Computed values

compound, symmetry, system, measured, theory, remark, result
cubic potassium bismuthide, Fm-3m, -, -, PBE0, -, "calculated direct gap E_g,dir 1.386 eV"
Sr3TeO6, R-3, -, -, PBEsol, -, bulk elastic modulus 102 GPa
Y3Sc4N7, C2/m, -, -, PBE, doubtful: the gap is so narrow that the bands may be crossed or inverted, calculated band-gap energy 0.1 eV
trigonal chromium antimony trisulfide (CrSbS3), P3m1, -, "CrSbS3 (Pnma): ordered moment 2.37 μB (for Cr, neutron powder diffraction)", rev-vdW-DF2, -, density of states within about 0.2 eV of the Fermi energy 0.441 states/eV per atom; spin polarization around the Fermi energy 92.13 %; maximum atom-resolved spin moment 2.883 Bohr magnetons
tetragonal cobalt scandium silicide (Co2ScSi2), I4/mmm, -, -, PBE, -, atomic volume 14 Å3/atom
cubic sodium potassium aluminum fluoride (Na2KAlF6), Fm-3m, -, -, PBEsol, -, lattice constant a 8.445 Å; ρ 2.493 g/cm3; avg. NN distance r_NN 2.107 Å
trigonal LaLuO2S, P3m1, "biaxial ε_∥ = +0.75%, (0001) plane", -, PBE, doubtful, lattice constant c 7.981 Å; d_min(O–first shell) 1.965 Å
CoNi2Cu2, R3m, +0.75% biaxial strain in the (0001) plane, -, r2SCAN, -, ε_zz (z normal to the (0001) plane) -0.453 %
tetragonal thorium ruthenium germanide (ThRu2Ge2), I4/mmm, under uniaxial strain of -0.8% in the [110] direction, -, r2SCAN, without LO-TO splitting, highest Γ-point phonon frequency 288 cm⁻¹
AuAg3, R-3m, -, -, PET-OMat-S (machine-learned potential), -, formation enthalpy 0.0 eV atom⁻¹
Pd, Fm-3m, -2% biaxial strain in the (001) plane, unstrained Pd (Fm-3m): volume 14.75 Å³/atom (diffraction), LAK, -, atomic volume 16 Å3/atom
tetragonal SnGaSbS4, I-4m2, -, -, PBE, -, density of states within about 0.2 eV of the Fermi energy 0.229 states/eV per atom